[HSE06@PBE] tetragonal CdO2Sn (space group P4mm): theoretical E_g = 1.02 eV
[HSE06@PBE] trigonal AlBN2 (space group P3m1), (0001) biaxial strain, ε = +1%: theoretical E_g = 5.67 eV
[HSE06@PBE] MgZn2O3 (space group Cm), +2% biaxial strain in the (010) plane, other dimensions held: theoretical E_g = 2.98 eV; vs expt.: MgZn2O3 (alloy, P63mc): band gap 3.99 eV (film, optical transmission)
[DFT (LDA)] HfTi3O8 (space group C2/m), +1.5% shear strain between [100] and [010]: theoretical E_g = 1.93 eV
[PBE+D3(BJ)] rhombohedral AuGaSSe (space group R3m), lattice fixed to that of InGaSSe: theoretical E_g = 0.00 eV
[DFT-r2SCAN] trigonal Cd2Sb2Sr (space group P-3m1): theoretical E_g = 0.26 eV
[GFN1-xTB (tight binding)] WMo3S4Se4 (space group Pm), -3% biaxial strain in the (001) plane (remark: doubtful: it relaxed to a cell whose proportions differ from the given one's by over 8%): theoretical E_g = 1.21 eV
[DFT-PBEsol] GeSc2Se2Te2, isolated sheet, -1% in-plane biaxial strain: theoretical E_g = 0.00 eV